How well do first-principles methods describe ErBiGeO5 (Pbca)?

Volume: calculated: DFT (r2SCAN) 13.85 Å³/atom | expt.: 13.86 Å³/atom (diffraction)